DFT results

rev-vdW-DF2 gives W₂SeTe₃ (space group P3m1) a theoretical density of 9.503 g cm⁻³, an average nearest-neighbor distance of 2.677 Å, a unit-cell parameter a of 3.476 Å, a unit cell dimension c of 13.86 Å and an avg. NN distance at the W site (6 neighbors) of 2.691 Å. When MgH2 (P42/mnm) is measured, the density is 1.45 g/cm³. DFT (PBEsol) predicts that MgH2 (space group Imma) (started as Imma) has a theoretical density of 0.872 g cm⁻³, an average nearest-neighbor distance of 1.852 Å, a unit-cell parameter a of 3.827 Å, a unit cell dimension b of 6.196 Å, a unit cell dimension c of 8.458 Å and a d_min(Mg–any atom) of 1.806 Å. As measured, Si3N4 (Fd-3m) has a density of 4.012 g/cm³ (γ (cubic spinel), polycrystal) and a = 7.738 Å (spinel-type high-pressure modification). DFT (PBEsol) predicts that gamma-Si3N4 (space group Fd-3m) has a theoretical density of 4.011 g cm⁻³, an average nearest-neighbor distance of 1.806 Å, a unit-cell parameter a of 7.745 Å and an average distance from the Si site to its first coordination shell of 1.854 Å. DFT (PBE) predicts that double perovskite Ba₂LuNbO₆ has a theoretical density of 7.038 g cm⁻³, an average nearest-neighbor distance of 2.224 Å, a unit-cell parameter a of 8.447 Å and an avg. NN distance at the Lu site (6 neighbors) of 2.216 Å. DFT (PBEsol) gives YCuOS (space group P-6m2) a theoretical density of 4.040 g cm⁻³, an average nearest-neighbor distance of 2.137 Å, a unit-cell parameter a of 4.718 Å, a unit cell dimension c of 4.275 Å and an avg. NN distance at the Cu site (2 neighbors) of 2.137 Å. Experimentally, RbAgF3 (I4/mcm) has a = 6.339, c = 8.437 Å (tetragonal distorted perovskite, 300 K, powder XRD). DFT (PBE) predicts that RbAgF3 (space group I4/mcm) has a theoretical density of 4.774 g cm⁻³, an average nearest-neighbor distance of 2.349 Å, a unit-cell parameter a of 6.291 Å, a unit cell dimension c of 8.800 Å and an avg. NN distance at the Rb site (12 neighbors) of 3.135 Å. DFT (PBE) predicts that TaSbO5 (space group C2/m) has a theoretical density of 6.425 g cm⁻³, an average nearest-neighbor distance of 1.948 Å, a unit-cell parameter a of 7.825 Å, a unit cell dimension b of 7.718 Å, a unit cell dimension c of 6.830 Å and a cell angle beta (conventional cell) of 106.4 deg. DFT-LDA gives In2GaP3 (space group Cc) a theoretical density of 4.732 g cm⁻³, an average nearest-neighbor distance of 2.401 Å, a unit-cell parameter a of 6.956 Å, a unit cell dimension b of 12.07 Å, a unit cell dimension c of 6.944 Å and a cell angle beta (conventional cell) of 109.3 deg. DFT (PBEsol) predicts that CoCdB₂ (space group Amm2) has a theoretical density of 7.488 g cm⁻³, an average nearest-neighbor distance of 2.014 Å, a unit-cell parameter a of 2.943 Å, a unit cell dimension b of 2.731 Å, a unit cell dimension c of 10.65 Å and an average distance from the Cd site to its first coordination shell of 2.658 Å. In experiments on ZrS2 (hexagonal, P-3m1), the density is 3.87 g/cm³. DFT (PBEsol) predicts that ZrS₂ (space group P4₂/nmc) has a theoretical density of 4.293 g cm⁻³, an average nearest-neighbor distance of 2.538 Å, a unit-cell parameter a of 4.369 Å, a unit cell dimension c of 6.296 Å and an avg. NN distance at the S site (2 neighbors) of 2.538 Å. DFT-LDA predicts that Sc₂MnAlO₆ (space group P4/mmm) has a theoretical density of 4.756 g cm⁻³, an average nearest-neighbor distance of 1.942 Å, a unit-cell parameter a of 3.594 Å, a unit cell dimension c of 7.237 Å and an avg. NN distance at the Sc site (12 neighbors) of 2.547 Å. r2SCAN+D3(BJ) gives NbSnReWS₈ (space group Pmm2) a theoretical density of 5.954 g cm⁻³, an average nearest-neighbor distance of 2.443 Å, a unit-cell parameter a of 3.355 Å, a unit cell dimension b of 12.07 Å, a unit cell dimension c of 5.774 Å and an avg. NN distance at the Sn site (6 neighbors) of 2.562 Å. When unstrained PbSe (rock salt, Fm-3m) is measured, the density is 8.26 g/cm³. r2SCAN meta-GGA predicts that rock-salt PbSe (under biaxial strain of -1% in the (001) plane) has a theoretical density of 8.239 g cm⁻³, an average nearest-neighbor distance of 3.054 Å, a smallest first-neighbour distance of lead of 3.054 Å, a longest center-to-vertex distance in the Pb coordination polyhedron of 3.091 Å and a strain along the (001) plane normal of 0.205 %. DFT (PBE) gives HfVN₂ (space group P3̄m1) a theoretical density of 9.979 g cm⁻³, an average nearest-neighbor distance of 2.183 Å, a unit-cell parameter a of 3.012 Å, a unit cell dimension c of 5.452 Å and an avg. NN distance at the V site (6 neighbors) of 2.156 Å. rev-vdW-DF2 predicts that VSbO3 (space group P4mm) (remark: not the ground state) has a theoretical density of 6.052 g cm⁻³, an average nearest-neighbor distance of 1.989 Å, a unit-cell parameter a of 3.996 Å, a unit cell dimension c of 3.792 Å and an avg. NN distance at the V site (5 neighbors) of 1.964 Å. PBE+D3(BJ) gives Nb₂S₃Se (space group P3̄m1) (P3̄m1-ordered, unlike-pair fraction 5%) a theoretical density of 5.160 g cm⁻³, an average nearest-neighbor distance of 2.486 Å, a unit-cell parameter a of 3.333 Å and a unit cell dimension c of 24.14 Å.